DFT results

Pd2SnGe (Pmn21, #31) (-1% uniaxial strain parallel to [100]) was studied in PET-OMat-S (machine-learned potential), where its atomic volume equals 18.2 Å^3/atom.
Experiment gives unstrained SiO2 (P6222) a volume of 13.23 Å³/atom (diffraction). high quartz (silica) (under biaxial strain of +2% in the (11-20) plane) was studied in Vashishta (force field), where its atomic volume equals 13.7 Å^3/atom.
Within LAK, Li4ZrTiSi2O10 (P4mm) (+2.4% biaxial strain in the (001) plane) is found to have an atomic volume of 10.8 Å^3/atom.
Within LDA, Pb2ZrTiO6 (PZT 50/50) (P4/mmm, #123) is found to have an atomic volume of 12.9 Å^3/atom.
In the lab, Ni (Fm-3m) shows a volume of 10.94 Å³/atom (diffraction). Within PBE, Ni (nickel) is found to have an atomic volume of 10.9 Å^3/atom.
In experiments on ZnCl2 (P21/c), the volume is 25.10 Å³/atom (diffraction). Within LDA, ZnCl2 (R-3m) is found to have an atomic volume of 19.8 Å^3/atom.
InGa4PAs4 (Cm) was studied in SevenNet-l3i5+D3(BJ) (machine-learned potential), where its atomic volume equals 23.3 Å^3/atom.
LaNi2B2C (lanthanum nickel borocarbide) (I4/mmm, #139) was studied in PBE, where its atomic volume equals 11.8 Å^3/atom.
Within PBEsol, CaMgGe (F-43m, #216) is found to have an atomic volume of 25.3 Å^3/atom.
TiV4Si3 (I4/mcm, #140) (under biaxial strain of +1.2% in the (001) plane) was studied in MACE-MPA-0 (machine-learned potential), where its atomic volume equals 13.6 Å^3/atom.
Sc3InN4 (Pmmm, #47) was studied in PBE, where its atomic volume equals 11.9 Å^3/atom.
Within PBEsol, WOS (Cmmm, #65) (+1% uniaxial strain parallel to [100]) is found to have an atomic volume of 14.2 Å^3/atom.
Measurements on Co (Fm-3m) find a volume of 11.13 Å³/atom (291 K, diffraction). Within PBEsol, Co (cobalt) (I4/mmm, #139) is found to have an atomic volume of 10.5 Å^3/atom.
Within PBE, ZrWN2 (R-3m, #166) is found to have an atomic volume of 11.1 Å^3/atom.
NbVO5 (Cm, #8) (under biaxial strain of +1.6% in the (001) plane) was studied in PBEsol, where its atomic volume equals 13.2 Å^3/atom.
Experiment gives PdTe2 (P-3m1) at ambient pressure a volume of 23.90 Å³/atom (113 K, diffraction). PdTe2 (Pa-3) (at 3 GPa) was studied in MACE-MPA-0 (machine-learned potential), where its atomic volume equals 24.0 Å^3/atom.
Within PBE, TiTaMo4 (Amm2) (+2.4% uniaxial strain along [001]) is found to have an atomic volume of 16.3 Å^3/atom.
Within PBEsol, RbCs3BrICl2 (P4/mmm, #123) is found to have an atomic volume of 45.3 Å^3/atom.
CdSnSi2O7 (C2, #5) (under biaxial strain of +0.75% in the (001) plane) was studied in PBE, where its atomic volume equals 12.5 Å^3/atom.
Within PBEsol, GaInN2 (P3m1, #156) is found to have an atomic volume of 13.4 Å^3/atom.
Cd5Se4Te (I-4m2, #119) was studied in PBEsol, where its atomic volume equals 29.4 Å^3/atom.
Experimentally, NbN (P-6m2) has a volume of 10.44 Å³/atom (diffraction). Within revPBE, WC-type niobium nitride is found to have an atomic volume of 11.1 Å^3/atom.
Within r2SCAN+D3(BJ), In5Ga3Se5S3 (Pm, #6) (under biaxial strain of +2% in the (001) plane) is found to have an atomic volume of 27.2 Å^3/atom.
MnGaB3O7 (Cmme) was studied in PBE+U, where its atomic volume equals 8.8 Å^3/atom.